DFT results

crystal & space group & case & method & remark & result & measured \\
\hline
ordered Sc0.5In0.5N & Pmm2, orthorhombic & neutral Sc-site vacancy (V_Sc) (site 1 of 3), cell size N_atoms = 24 & HSE06 & doubtful: the moment doesn't fit the electron count, so bands are partly filled on this k-mesh & calculated max. energy gap near EF 1.411 eV; calculated HOMO-LUMO energy gap ΔEHL 0.000 eV; net μ_spin per cell 2.499 μ_B; maximum site-projected spin moment 0.419 μ_B & - \\
HgSO4 & Pmn2_1, orthorhombic & (100)-oriented surface, 13.1-Å-thick slab & PBEsol & - & IP 7.56 eV & - \\
Sr2HfTiO6 & I4/m, tetragonal & (100)-oriented surface, 11.3-Å-thick slab & PBE+U & doubtful: it includes the strain energy of another functional's geometry & surface energy 1.19 J m⁻² & - \\
B6P & R-3m, rhombohedral & neutral B-site vacancy (V_B) (next to 6 B), in the phosphorus-rich limit, using a cell of 28 atoms & PET-OMat-S (machine-learned potential) & - & defect formation enthalpy ΔHf 4.03 eV & - \\
Co6Pd & C2/m, monoclinic & (100)-oriented surface, 4.2-Å-thick slab & MEAM (force field) & - & surface energy 2.06 J m⁻² & - \\
Zr2Ir & I4/mcm, tetragonal & (101)-oriented surface, 4.3-Å-thick slab & LDA & doubtful: it includes the strain energy of another functional's geometry & surface energy 1.99 J m⁻² & - \\
ordered In0.5Al0.5Te & P-6m2, hexagonal & - & PBE+D3(BJ) & - & CBM effective mass 0.47 m_e & - \\
BaCP2 & R-3m, rhombohedral & (10-10)-oriented surface, 9.0-Å-thick slab & PBEsol & - & calculated lowest direct bandgap 1.012 eV & - \\
hexagonal NbSi2 & - & (0001)-oriented surface, 4.4-Å-thick slab & r²SCAN & - & surface energy 2.24 J m⁻² & - \\
GaP & - & (10-10) film, about 10 Å thick, with As for the outermost P & PBEsol & - & calculated E_gap 0.90 eV & - \\
hcp Hf & P6_3/mmc, hexagonal & (10-10)-oriented surface, 5.5-Å-thick slab & PBEsol & - & density of states N(E) averaged over approximately EF ± 0.2 eV 1.493 states/eV per atom & - \\
Hg3AsSe3SI & P6_3mc, hexagonal & 2D slab, layer count 3 & PBEsol+D3(BJ) & - & hole effective mass (harmonic mean over directions) 0.547 m_e & - \\
Ba3Pd6P3Sb2As & Cm, monoclinic & - & PBEsol & - & ρ_calc 7.374 g/cm^3; mean nearest-neighbor separation 2.649 Å; unit cell dimension a 13.27 Å; cell length b 6.114 Å; length of lattice vector c 8.472 Å; angle β between the conventional lattice vectors a and c 106.7 ° & - \\
Hf2ZrSe6 & P-3m1, trigonal & substitutional P impurity at the Se site (P_Se) (site 2 of 3), x_P = 4.17% & PBE+D3(BJ) & doubtful & net μ_spin per cell 0.296 μ_B; maximum site-projected spin moment 0.021 μ_B & - \\
ordered Sn0.25Si0.75 & Fmm2, orthorhombic & (010)-oriented surface, hydrogen-terminated film, 14.5 Å thick & r²SCAN & - & E_vac − E_CBM 3.79 eV & - \\
SiGe & I-4m2 & (100) surface, 3.9 Å film, hydrogen-capped & PW91 & - & E_vac − E_CBM 2.91 eV & - \\
ordered Na0.5Li0.5Cl & P4/mmm, tetragonal & - & HSE06@PBE & - & calculated max. energy gap near EF 6.939 eV; calculated HOMO-LUMO energy gap ΔEHL 6.939 eV & - \\
α-quartz SiO2 & - & (0001)-oriented surface, 5.5-Å-thick slab & HSE06@PBE & - & calculated lowest direct bandgap 5.441 eV & bulk SiO2 (P42/mnm): optical gap = 8.75 eV (single crystal, 290 K, optical absorption threshold) \\
NaSn2As2 & R-3m, rhombohedral & substitutional Ge impurity at the As site (Ge_As), sublattice concentration 1/14 & LDA & doubtful: it includes the strain energy of another functional's geometry & substitutional energy 0.99 eV & - \\
NbSe2 & P6_3/mmc, hexagonal & 2D slab, 1-layer-thick film & PBEsol & - & density of states N(E) averaged over approximately EF ± 0.2 eV 0.871 states/eV per atom & - \\
WIrO4 & I41md & Sb substituting for Ir, 25% Sb & PW91 & - & density of states N(E) averaged over approximately EF ± 0.4 eV 0.462 states/eV per atom & - \\
TaW2 & Fmmm, orthorhombic & neutral W-site vacancy (V_W), -1.2% equibiaxial strain in (001) ∥ cubic {110}, supercell size: 36 atoms & PBE & - & mean outward NN displacement Δr around the defect -0.027 Å; max. displacement of host atoms 0.070 Å & - \\
In3GaAs4 & Amm2 & neutral As vacancy (next to 1 Ga and 3 In), 32-atom cell & r2SCAN+D3(BJ)-ATM & doubtful & net μ_spin per cell 0.259 μ_B; maximum site-projected spin moment 0.022 μ_B & - \\
Mg3Au & P6_3/mmc, hexagonal & - & PBE & - & heat of formation -0.40 eV/atom & - \\